DFT-PBE run on BaAs2 in P6/mmm finished: formation enthalpy = -0.77 eV/atom
DFT-PBE run on HgLiNa in #187, on the lattice of NaAuHg finished: electronic density of states near the Fermi level (within about 0.2 eV) = 0.484 states/eV per atom, mean Fermi velocity ⟨v_F⟩ = 7.109 10⁵ m/s, G_H = 8.48 GPa, VRH Young's modulus = 22.47 GPa, C11 = 39.97 GPa, C12 = 17.99 GPa
PET-MAD-S 1.6 (machine-learned potential) run on AlGaN₂ in #156, P3m1 order with 50% unlike pairs finished: mean atomic volume = 10.9 Å³ per atom
DFT-PBEsol run on C in #227, +3% biaxial strain in the (001) plane finished: mean atomic volume = 5.9 Å³ per atom [observed: unstrained C (Fd-3m): volume 5.67 Å³/atom (323 K, diffraction)]
DFT (r2SCAN) run on FeSrCO₂ in #123 finished: magnetic moment per atom = 0.36 μB per atom
DFT (r2SCAN) run on 6H-SiC finished: effective mass of electrons = 0.49 mₑ [observed: electron mass 0.61 m_e (6H)]
rev-vdW-DF2 run on BiCrTi in #189 (remark: doubtful: it includes the strain energy of another functional's geometry) finished: formation enthalpy = 0.31 eV/atom
EAM (force field) run on W3Ag2 in Fmmm, +2.4% biaxial strain in the (100) plane finished: mean atomic volume = 17.3 Å³ per atom
DFT-PBEsol run on HfTaC₂ in #164 finished: electronic density of states near the Fermi level (within about 0.2 eV) = 0.289 states/eV per atom, mean Fermi velocity ⟨v_F⟩ = 5.976 10⁵ m/s
DFT-PBE run on NiFeB₂ in #38, +1.5% uniaxial strain along [100] finished: electronic density of states near the Fermi level (within about 0.2 eV) = 0.404 states/eV per atom, mean Fermi velocity ⟨v_F⟩ = 3.343 10⁵ m/s, spin polarisation near the Fermi level = 9.71 %, maximum spin magnetic moment on a single atom = 1.147 μB, strain energy per atom = 1.740 meV atom⁻¹, axial stress under uniaxial loading (tensile positive) = 4.406 GPa
HSEsol run on Ga₄Se₃S in #156, -1% biaxial strain in the (0001) plane finished: calculated bandgap = 1.86 eV
optB88-vdW run on Sc3W3Sb2 in Amm2, at 2 GPa finished: mean atomic volume = 19.1 Å³ per atom
SevenNet-l3i5 (machine-learned potential) run on TaTbSrBaO₆ in #216 finished: mean atomic volume = 15.4 Å³ per atom
WC run on rock-salt LaS in Fm-3m finished: electronic density of states near the Fermi level (within about 0.2 eV) = 0.550 states/eV per atom, mean Fermi velocity ⟨v_F⟩ = 7.181 10⁵ m/s
DFT (r2SCAN) run on PtRbCsI₆ in #216 finished: a = 11.47 angstrom, mass per unit volume = 5.169 g cm⁻³, mean NN distance = 3.000 angstrom, minimum distance from Pt to its nearest neighbors = 2.697 angstrom, maximum distance from Pt to its first-shell neighbors = 2.697 angstrom
DFT (LDA) run on Ge₄SSe₃ in #6, +1.2% biaxial strain in the (001) plane finished: effective mass of electrons = 0.25 mₑ